Computed values

Within GGA-PBEsol, 4H-Ag (P63/mmc) is found to have a volume per atom of 16.8 Å3/atom. When it is measured, the volume is 18.04 Å³/atom (diffraction).

Within PET-MAD-S 1.6+D3(BJ) (machine-learned potential), a sheet of InGaS2 (P63mc) (1 layer) is found to have a cleavage energy of 0.31 J/m^2.

Within DFT-LDA, Cd6Hg2SeSTe6 (R3m) is found to have a mixing energy relative to Cd3HgSeTe3 and Cd3HgSTe3 in the R3m structure of 0.752 meV per atom.

B20 iron monosilicide(001) surface (thickness t = 4.4 Å) was studied in r²SCAN, where its work function equals 4.34 eV.

Within DFT-LDA, tetragonal In4CuAg (I422) is found to have a density of states within about 0.4 eV of the Fermi energy of 0.410 states/eV per atom.

A two-dimensional structure of rhombohedral GaSbTe3 (R3m) (1-layer-thick film) was studied in MACE-MPA-0 (machine-learned potential) (remark: doubtful: it includes the strain energy of another functional's geometry), where its enthalpy of formation equals -0.16 eV per atom.

The (11-20) face of trigonal calcium nitride chloride (Ca2NCl) (P-3m1) (thickness t = 5.4 Å) was studied in GGA-PBE, where its ionization potential equals 2.68 eV.

Within GGA-PBE, a neutral H interstitial in GeSi2 (C2/m) (36-atom cell) is found to have a greatest distance moved by any host atom of 0.522 angstrom.